First-principles data

| formula | symmetry | case | experimental value | theory | E_form [eV atom⁻¹] |
|---|---|---|---|---|---|
| IrP2PtY2 | Imm2 | spin-restricted | - | r2SCAN | -1.43 |
| Ba8CaO18Te3 | P-3 | - | - | r2SCAN | -2.51 |
| PdPt3S4 | Pmmm | - | - | r2SCAN | -0.53 |
| MnRu2Sb | Fm-3m | - | - | r2SCAN | -0.24 |
| BiCrS3 | R3c | - | - | r2SCAN+rVV10 | -0.67 |
| GeInSr | Pnma | - | - | r2SCAN+rVV10 | -0.57 |
| Bi2Pb3Te6 | R-3m | - | - | r2SCAN+rVV10 | -0.39 |
| RbOs2P2 | I4/mmm | - | - | r2SCAN+rVV10 | -0.42 |
| Se4SiTi | Cmcm | - | - | r2SCAN+rVV10 | -0.73 |
| AlF12Mg2Na5 | R3 | - | - | r2SCAN | -3.42 |
| alpha-La2S3 | - | - | formation enthalpy -2.454 eV per atom | r2SCAN+rVV10 | -2.54 |
| LiCd2BrCl4 | P3m1 | - | - | r2SCAN+D4 | -1.50 |